Simulation summary

Ga2O9V4 (P-3c1, no. 165); r2SCAN meta-GGA; cell volume per atom: 9.9 A^3/atom
chalcopyrite As2SiZn; r2SCAN+rVV10; elongation of the Wulff polyhedron: 1.02; flatness of the Wulff construction: 1; Wulff area fraction of the main facet family: 44 %; area-weighted mean surface energy from the Wulff construction: 0.96 J/m2; E_f of a 5 nm nanoparticle: -0.105 eV/atom; degree of sphericity of the equilibrium crystal habit: 0.94
CoSc5 (C2/m, no. 12); r2SCAN meta-GGA; maximum on-site magnetic moment: 1.28 Bohr magnetons; saturation magnetization: 0.08 T; abs(P(EF)): 34 %; magnetic energy difference ΔE = E_other − EFM (lowest-energy other order): 8 meV per magnetic atom
LiNiSb2 (P-3m1, no. 164); r2SCAN meta-GGA; density ρ: 6.40 g/cm3; E_hull (compound itself excluded from the hull): 6 meV atom⁻¹; crystal binding energy relative to isolated atoms: 3.21 eV/atom; N(EF): 0.25 per eV per atom
Ag24AuP7Te32 (P1, no. 1); r2SCAN+rVV10; magnetic moment per atom: 0.00 μ_B/atom
AgBaGdTe3 (Cmcm, no. 63); r2SCAN+rVV10; cell volume per atom: 32.4 A^3/atom
Ca16IrSi7O32 (Cm); HSE06 hybrid DFT; calculated band-gap energy: 2.04 eV
Ca3GeO (Pnma, no. 62), Ru-for-Ca substitution (Ru(Ca)); r2SCAN, against HSE06's band edges; acceptor CTL w.r.t. VBM: 0.13 eV; deepest defect level measured from the nearest band edge: 0.22 eV
AuCu3-type Ge3U; r2SCAN meta-GGA; cell volume per atom: 19.0 A^3/atom; vs experiment: volume 18.60 Å³/atom (diffraction)
CrRh5 (Cmmm, no. 65), neutral Rh vacancy defect (Vac(Rh)), Rh-rich regime; r2SCAN meta-GGA; defect formation energy: 2.04 eV
Ba2Pd12Bi7 (P-3); r2SCAN+rVV10; shear elastic modulus: 18 GPa; Young's modulus of elasticity: 50 GPa
CuAlP2S6 (P21), (001) surface, slab: large; the study of adsorption in HSE06+D4 (starting from r2SCAN+rVV10's structures); CO adsorption energy (HSE06+D4): -0.26 eV
ZnBe2Se3 (Cc); a hybrid's calculation of manganese's light (HSE06 ΔSCF on r2SCAN+U's structure, scaled to measurement); emission energy Eem of Mn²⁺: 2.053 eV
Ta3Rh (Pm-3n), (221) surface; DFT (PBEsol); specific surface energy: 3.11 J/m2
Ga4HgSb4Te (R3m, no. 160), Li interstitial (Li(i)); the study of a defect (r2SCAN, against HSE06's band edges); defect formation energy at mid-gap under the most favorable growth conditions: 0.71 eV; interstitial formation energy at mid-gap (elemental reference): -0.96 eV
CdGaSbTe (R3m), interstitial Li; the study of a defect (r2SCAN+rVV10, against HSE06's band edges); defect formation energy at mid-gap under the most favorable growth conditions: 0.23 eV; interstitial formation energy at mid-gap (elemental reference): -1.02 eV
CdMg2Se5Zn2 (Imm2, no. 44), neutral Cd vacancy defect (Vac(Cd)); r2SCAN+rVV10; total magnetic moment difference (cell with one vacancy minus perfect cell): 1.66 Bohr magnetons
Cl4Na2Zn (Pnma, no. 62), neutral Zn vacancy defect (Vac(Zn)); r2SCAN+rVV10; total magnetic moment difference (cell with one vacancy minus perfect cell): 0.00 Bohr magnetons
C6Nb5Ti (C2/m, no. 12); DFT-LDA; density ρ: 7.59 g/cm3; E_hull (compound itself excluded from the hull): 0 meV atom⁻¹; N(EF): 0.35 per eV per atom
Ir3Si5 (P2_1/c, no. 14), Cr-for-Ir substitution (Cr(Ir)); r2SCAN, against HSE06's band edges; deepest defect level measured from the nearest band edge: 0.25 eV
Al11Ti4Zn (P4mm, no. 99); r2SCAN meta-GGA; density ρ: 3.71 g/cm3; E_hull (compound itself excluded from the hull): 15 meV atom⁻¹; crystal binding energy relative to isolated atoms: 4.15 eV/atom; N(EF): 0.30 per eV per atom
Mg4NiPb (P4/nbm, no. 125), (110) surface plane; the study of adsorption in HSE06 (starting from r2SCAN's structures); HSE06 adsorption energy of Cl: -2.06 eV; adsorption energy E_ads of OH calculated with the HSE06 hybrid functional: -1.70 eV; HSE06-calculated ΔE_Cl* − ΔE_OH*: -0.352 eV
Mn3Nb6O11 (P-3m1, no. 164), neutral Nb vacancy defect (Vac(Nb)), Nb-rich regime; r2SCAN meta-GGA; defect formation energy: 3.62 eV
AgGa5Se8 (P-42m, no. 111); the study of doping limits (r2SCAN+rVV10, against HSE06's band edges); n-type doping limit below the conduction band minimum: 0.48 eV; p-type dopability limit above the valence band edge: 0.02 eV
Hf2In (I4/mcm), (111) surface; r2SCAN+rVV10; specific surface energy: 1.81 J/m2
Th5Y (Cmmm, no. 65); r2SCAN meta-GGA; magnetic moment per atom: 0.00 μ_B/atom
GaAsO4 (Cmmm); r2SCAN meta-GGA; calculated band-gap energy: 1.58 eV
Ag6Pt5 (C2/m, no. 12); r2SCAN meta-GGA; cell volume per atom: 16.2 A^3/atom
Dy4S3Br (P63/mmc); r2SCAN meta-GGA; cell volume per atom: 22.0 A^3/atom
Sc2NbB6 (P6/mmm); r2SCAN meta-GGA; cell volume per atom: 9.6 A^3/atom
TbCu4Al8 (I4/mmm); r2SCAN, from the Fermi surface; average plasma frequency: 4.44 eV
RhZnZr (Cmcm, no. 63), (011) surface plane; r2SCAN meta-GGA; specific surface energy: 1.72 J/m2